Computed values

MgZnTeSe (space group R3m), temperature: 300, mass of: Mg, mass: 114.8 | Boltzmann equation in r²SCAN+rVV10, with Mg's mass set to 114.8 | Tr(κ_ph)/3 at T = 300 K from the phonon Boltzmann equation at the r2SCAN level, with one atomic species assigned a different mass: 10.25 W m⁻¹ K⁻¹ | r2SCAN Boltzmann-transport lattice thermal conductivity κ_l along the best-conducting direction at 300 K after mass substitution on one element: 11.20 W m⁻¹ K⁻¹ | lowest directional κ_L at 300 K (r2SCAN, phonon BTE, mass of one element altered): 8.35 W m⁻¹ K⁻¹ | ratio of maximum to minimum directional lattice thermal conductivity at 300 K from the Boltzmann transport equation with r2SCAN and an altered atomic mass for one element: 1.34 | mean phonon thermal conductivity of the isotopically pure crystal at 300 K from the Boltzmann transport equation in r2SCAN, with the mass of one element altered: 10.74 W m⁻¹ K⁻¹ | mean phonon Γ/ω at 300 K (r2SCAN BTE, atomic mass of one species altered): 1.15 %
orthorhombic ZrSnTe4 (space group Cmc2_1) | Boltzmann equation in r²SCAN+rVV10 | proportion of κ_L due to wave-like phonon tunnelling at 300 K (Boltzmann equation, r2SCAN): 2.00 % | ratio of maximum to minimum directional lattice thermal conductivity at 300 K from the Boltzmann transport equation with the r2SCAN functional: 7.21 | smallest principal value of the lattice thermal conductivity tensor at 300 K from r²SCAN with van der Waals interactions: 0.82 W m⁻¹ K⁻¹ | average frequency-normalised phonon broadening at 300 K from r2SCAN including dispersion interactions: 1.7 % | lattice thermal conductivity (κ_xx + κ_yy + κ_zz)/3 at 300 K (r2SCAN, BTE): 2.92 W m⁻¹ K⁻¹
BiInSe3 (space group P21/m) | Boltzmann equation in r²SCAN+rVV10 | proportion of κ_L due to wave-like phonon tunnelling at 300 K (Boltzmann equation, r2SCAN): 18.63 % | ratio of maximum to minimum directional lattice thermal conductivity at 300 K from the Boltzmann transport equation with the r2SCAN functional: 2.03 | lowest directional κ_L at 300 K (r2SCAN, phonon BTE): 0.69 W m⁻¹ K⁻¹ | mean relative phonon linewidth at 300 K (BTE, r2SCAN): 4.57 % | lattice thermal conductivity (κ_xx + κ_yy + κ_zz)/3 at 300 K (r2SCAN, BTE): 1.07 W m⁻¹ K⁻¹
tetragonal In2SbTe (space group P4/mmm) | r²SCAN+rVV10 | elastic shear modulus: 29 GPa | Young modulus: 75 GPa
MgGeO3 ilmenite | r2SCAN meta-GGA | ε_inf: 3.38 | lowest optic-mode frequency ω_opt,min: 204 1/cm | highest phonon frequency at Γ with the non-analytical term correction: 758 1/cm
Nd2Be2SiO7 (space group P-421m) | r²SCAN+rVV10 | elastic shear modulus: 91 GPa | Young modulus: 232 GPa
orthorhombic KGaO2 (space group Ima2) | r2SCAN meta-GGA | mean atomic volume: 15.4 Å3/atom [experimental value: KGaO2 (Pbca): volume = 15.07 Å³/atom (diffraction)]
rhombohedral RbSmS2 (space group R-3m) | r2SCAN meta-GGA | r2SCAN-BTE phonon thermal conductivity at 300 K, maximised over all directions: 4.26 W m⁻¹ K⁻¹
orthorhombic Nd3NSe3 (space group Pnma) | r2SCAN meta-GGA | a-axis lattice thermal conductivity at 300 K (r2SCAN, phonon BTE): 1.39 W m⁻¹ K⁻¹ | b-axis lattice thermal conductivity at 300 K from the Boltzmann transport equation with r2SCAN: 3.02 W m⁻¹ K⁻¹ | r2SCAN BTE lattice thermal conductivity along c at 300 K: 0.95 W m⁻¹ K⁻¹ | phonon mean free path at 50% cumulative lattice thermal conductivity at 300 K (BTE, r2SCAN): 12.6 nm | isotope-pure κ_ph at T = 300 K, averaged over directions (BTE, r2SCAN): 1.82 W m⁻¹ K⁻¹ | four-phonon contribution to the total scattering rate of heat-carrying phonons at 300 K (BTE, r2SCAN): 6.0 %
orthorhombic ordered CdTe0.75Se0.25 (space group Pmm2), temperature: 300 | HSE06 hybrid DFT | lattice thermal conductivity along the most conductive direction at 300 K from the Boltzmann transport equation with HSE06: 5.16 W m⁻¹ K⁻¹ | average isotopically pure lattice thermal conductivity at 300 K (BTE, HSE06): 5.09 W m⁻¹ K⁻¹ | fraction of the scattering of heat-carrying phonons arising from four-phonon (4ph) processes in an HSE06 Boltzmann transport calculation at 300 K: 20.7 % | Λ_50 at 300 K (phonon BTE, HSE06): 232.2 nm | HSE06 lattice thermal conductivity in the a direction at 300 K from the phonon BTE: 5.05 W m⁻¹ K⁻¹ | HSE06-BTE κ_l ∥ b at 300 K: 4.91 W m⁻¹ K⁻¹
α-Gd2Si2O7 | HSE06 hybrid DFT | theoretical direct band gap: 6.50 eV
monoclinic CaTe3O8 (space group C2/c), gap: HSE06, wavelength: 589, thickness: 500 | r²SCAN with independent particles and HSE06's gap, at long wavelengths | n(0) (IPA): 2.10 | long-wavelength birefringence in the independent-particle approximation: 0.158 [experimental value: refractive index = 2.095 (carlfriesite, single crystal, at 589 nm), size of the birefringence = 0.208 (at 589 nm, difference of the sodium-light indices of Williams and Gaines)]
Y2BC2 (space group I4/mmm), (105) surface | GGA-PBEsol | work function: 2.88 eV
Co3Al2Si (space group P-3m1) | r2SCAN meta-GGA | net spin moment: 0.24 μB/atom
orthorhombic Pr2O2(CO3) (space group Fmm2), (100)-oriented surface | r2SCAN meta-GGA | surface energy: 1.04 J/m^2
monoclinic Tl2Ti2O7 (space group C2/m) | G0W0@r²SCAN, before the exciton | theoretical G₀W₀ quasiparticle gap (excitonic effects neglected): 3.22 eV
orthorhombic Nb3SiC (space group Cmcm) | r²SCAN+rVV10 | second-highest principal plasma energy divided by the highest: 0.68 | flat-surface solar absorptance: 42 % | visible light transmission (VLT) at 10 nm film thickness: 21 % | LSPR quality factor −ε′/ε″ (λ = 633 nm): 0.00 | power reflection coefficient at 633 nm: 55 % | absolute reflectance anisotropy between polarizations at 633 nm: 4 points
RbCu2TaTe4 (space group Ama2) | strained cells' levels (r²SCAN, without spin-orbit coupling) | deformation potential constant for holes: 1.0 eV
trigonal ordered CuGa0.5Al0.5O2 (space group P-3m1) | PBEsol, with the gap widened to HSE06's | high-frequency dielectric constant with the band gap corrected to the HSE06 value: 4.9 | total (electronic + ionic) dielectric constant with the gap shifted to that of HSE06: 9.0
monoclinic V2O3 | r²SCAN+U | net spin moment: 0.00 μB/atom
tetragonal Zr5Ge4 (space group P4_12_12) | r2SCAN meta-GGA | mean atomic volume: 19.3 Å3/atom
Nb9Mo7 (space group Pm-3m) | r2SCAN meta-GGA | r2SCAN λ⟨ω²⟩ with spin-orbit correction where applied: 156 meV² | logarithmic moment ω_log of the Eliashberg spectral function at the r2SCAN level, after any spin-orbit correction: 19.8 meV
orthorhombic Y2Rh3Ga5(011) surface (space group Ibam) | r2SCAN meta-GGA | surface energy: 1.47 J/m^2
tetragonal KAgO (space group I4/mmm) | HSE06 hybrid DFT | theoretical E_g: 2.90 eV
orthorhombic BaAgBiSe3 (space group Cmcm) | HSE06 hybrid DFT | theoretical direct band gap: 2.03 eV | calculated density: 6.83 g/cm³ | energy above the convex hull of competing phases: 6 meV per atom
stannite-type Cu2FeGeS4 | r2SCAN meta-GGA | mean atomic volume: 18.4 Å3/atom [experimental value: volume = 18.63 Å³/atom (diffraction)]
Pd4Ge (space group P-421c) | r²SCAN, with independent particles | 365 nm k value of the film: 2.43 | n_film(365 nm): 1.67
monoclinic ordered Ba0.25Sr0.75SnO3 (space group Pm) | r2SCAN meta-GGA | net spin moment: 0.00 μB/atom
rhombohedral Ni4Sb3Te5 (space group R3) | r2SCAN meta-GGA | net spin moment: 0.00 μB/atom
TiW4 (space group R-3m) | r2SCAN meta-GGA | mean atomic volume: 15.8 Å3/atom
MnNi7 (space group Fm-3m), (331) surface | r2SCAN meta-GGA | surface energy: 2.38 J/m^2
orthorhombic NbBr2Cl2 (space group Immm), temperature: 300, mass of: Br, mass: 35.5 | Boltzmann equation in r²SCAN+rVV10, with Br's mass set to 35.5 | Tr(κ_ph)/3 at T = 300 K from the phonon Boltzmann equation at the r2SCAN level, with one atomic species assigned a different mass: 2.13 W m⁻¹ K⁻¹ | r2SCAN Boltzmann-transport lattice thermal conductivity κ_l along the best-conducting direction at 300 K after mass substitution on one element: 5.01 W m⁻¹ K⁻¹ | lowest directional κ_L at 300 K (r2SCAN, phonon BTE, mass of one element altered): 0.60 W m⁻¹ K⁻¹ | ratio of maximum to minimum directional lattice thermal conductivity at 300 K from the Boltzmann transport equation with r2SCAN and an altered atomic mass for one element: 8.39 | mean phonon thermal conductivity of the isotopically pure crystal at 300 K from the Boltzmann transport equation in r2SCAN, with the mass of one element altered: 2.16 W m⁻¹ K⁻¹ | mean phonon Γ/ω at 300 K (r2SCAN BTE, atomic mass of one species altered): 2.41 %